compound & system & method & volume per atom [Å^3/atom] & lab value \\
\hline
osbornite (titanium nitride) & biaxial ε∥ = +1.5%, (110) plane & MEAM (force field) & 10 & unstrained TiN (Fm-3m): volume 9.49 Å³/atom (diffraction) \\